DFT results

crystal & symmetry & method & result & experiment \\
\hline
YAuBi & Pnma & DFT (r2SCAN) & mass density 10.60 g/cm3; E$_{hull}$ (compound itself excluded from the hull) 156 meV/atom; cohesion energy 3.96 eV atom⁻¹; density of states at the Fermi level 0.39 per eV per atom & - \\
cubic Ba2 Lu1 Nb1 O6 & Fm-3m, No. 225 & r2SCANh & calculated E$_{g}$^dir 4.40 eV; mass density 7.23 g/cm3; E$_{hull}$ (compound itself excluded from the hull) -85 meV/atom & - \\
monoclinic S3 Sn1 Ti1 & P2$_{1}$/m, No. 11 & r2SCAN+rVV10 & average volume per atom 22.7 Å3/atom & - \\
rhombohedral Li$_{2}$BeH$_{4}$ (lithium tetrahydridoberyllate) & R-3, No. 148 & DFT (r2SCAN) & formation energy per atom -0.33 eV atom⁻¹ & - \\
MgAgAs-type LuAuSn & - & DFT (r2SCAN) & G-modulus 50 GPa; modulus of elasticity in tension 127 GPa & - \\
orthorhombic SrMnO$_{3}$ (strontium manganese trioxide) & Pnma, No. 62 & r2SCAN+U & average volume per atom 12.6 Å3/atom & SrMnO3 (P63/mmc): volume 11.64 Å³/atom (diffraction) \\
rhombohedral PbSO$_{3}$ (lead sulphite) & R3m, No. 160 & hybrid DFT (HSE06) & calculated electronic band gap 3.52 eV & - \\
Sc2S3 & Immm & the RPA on formation and cohesion (on PBEsol's orbitals) & ΔE$_{f}$^RPA -2.13 eV atom⁻¹; atomisation energy per atom within the random phase approximation (RPA) 5.19 eV atom⁻¹ & Sc2S3 (Fddd): formation enthalpy -1171.5 kJ/mol (298 K), cohesive energy 5.71 eV per atom (heats of formation) \\